Calculations on YSbOS<sub>2</sub> [P4/nmm] with rev-vdW-DF2 yield a volume of 20.3 Å³ per atom.
As measured, Ge4Se9 (Pca21) has a volume of 28.94 Å³/atom (291 K, diffraction). With r²SCAN+D4, we obtain for Ge<sub>4</sub>Se<sub>9</sub> [Pca2<sub>1</sub>] a volume of 29.7 Å³ per atom.
With rev-vdW-DF2, we obtain for SbSiTe3 [R-3] a volume of 32.2 Å³ per atom.
With DFT-HSE06, we obtain for Ni<sub>3</sub>O<sub>2</sub>(BO<sub>3</sub>) [Pbam] a volume of 9.0 Å³ per atom.
With r²SCAN+U+rVV10, we obtain for ZnMn2O6 [P-31m] a volume of 9.7 Å³ per atom.
With r²SCAN+rVV10, we obtain for La<sub>5</sub>AgTe<sub>4</sub> [Immm] a volume of 33.2 Å³ per atom.
Calculations on Nb<sub>2</sub>Mn<sub>3</sub>Co [P6<sub>3</sub>/mmc] with DFT-r2SCAN yield a volume of 14.0 Å³ per atom.
In experiments on K2NiP2 (Cmcm), the volume is 24.76 Å³/atom (diffraction). Calculations on K<sub>2</sub>NiP<sub>2</sub> [Cmcm] with DFT-r2SCAN yield a volume of 24.4 Å³ per atom.
Calculations on KCuSn<sub>3</sub> [I4mm] with DFT-r2SCAN yield a volume of 26.2 Å³ per atom.
With r²SCAN+rVV10, we obtain for K3NbTe4 [Pnma] a volume of 38.5 Å³ per atom.
With r²SCANh, we obtain for ordered Ge<sub>0.5</sub>Si<sub>0.5</sub>O<sub>2</sub> [P3<sub>1</sub>21] a volume of 13.0 Å³ per atom.
With r²SCAN+rVV10, we obtain for CaPbTe2 [R-3m] a volume of 33.4 Å³ per atom.
Calculations on ZrCoIn [P-62m] with r²SCAN+rVV10 yield a volume of 17.5 Å³ per atom.
With DFT-r2SCAN, we obtain for SrPd<sub>3</sub>B [Pm-3m] a volume of 16.6 Å³ per atom.
With HSEsol, we obtain for Ba<sub>4</sub>Nb<sub>2</sub>O<sub>9</sub> [P321] a volume of 16.7 Å³ per atom.
Calculations on Y<sub>7</sub>Ta<sub>3</sub>O<sub>18</sub> [P-1] with DFT-r2SCAN yield a volume of 12.8 Å³ per atom.
Calculations on PrHfPt [P4/nmm] with DFT-r2SCAN yield a volume of 25.1 Å³ per atom.
With DFT-r2SCAN, we obtain for LiCd<sub>2</sub>GaS<sub>4</sub> [I-42m] a volume of 22.7 Å³ per atom.
Experimentally, SrSiO3 (C2/c) has a volume of 14.92 Å³/atom (293 K, diffraction). Calculations on cubic perovskite strontium metasilicate with DFT-HSE06 yield a volume of 9.7 Å³ per atom.
Calculations on HgTi3N2 [P63/mmc] with DFT-r2SCAN yield a volume of 12.6 Å³ per atom.
With DFT (LDA), we obtain for Zr<sub>4</sub>AlC<sub>3</sub> [P6<sub>3</sub>/mmc] a volume of 14.6 Å³ per atom.
With r²SCANh, we obtain for PbZn<sub>15</sub>Ti<sub>16</sub>O<sub>48</sub> [R3] a volume of 10.3 Å³ per atom.
With DFT-r2SCAN, we obtain for TaV [Cmmm] a volume of 16.1 Å³ per atom.
With DFT-r2SCAN, we obtain for La<sub>7</sub>ScNb<sub>24</sub>O<sub>72</sub> [P1] a volume of 14.0 Å³ per atom.
Calculations on Al<sub>24</sub>TiB<sub>7</sub>N<sub>32</sub> [P1] with DFT-r2SCAN yield a volume of 9.7 Å³ per atom.
With DFT-r2SCAN, we obtain for AgZnInSe<sub>3</sub> [C222<sub>1</sub>] a volume of 26.2 Å³ per atom.
Calculations on Ni<sub>3</sub>Si<sub>2</sub> [Cmcm] with DFT-r2SCAN yield a volume of 11.1 Å³ per atom.
Calculations on V15W [Pm-3m] (no spin) with DFT-r2SCAN yield a volume of 13.4 Å³ per atom.
As measured, ZnIn2S4 (R3m) has a volume of 22.65 Å³/atom (diffraction). With r²SCAN+rVV10, we obtain for rhombohedral zinc indium sulfide a volume of 22.7 Å³ per atom.
Calculations on V<sub>2</sub>SiO<sub>5</sub> [P-1] with DFT-r2SCAN yield a volume of 10.3 Å³ per atom.
Measurements on Mn3O4 (I41/amd) find a volume of 11.21 Å³/atom (diffraction). Calculations on Mn3O4 [I41/amd] with DFT-HSE06 yield a volume of 11.2 Å³ per atom.
Calculations on Mg8Zn7GeSi16As32 [I-4] with r²SCANh yield a volume of 22.5 Å³ per atom.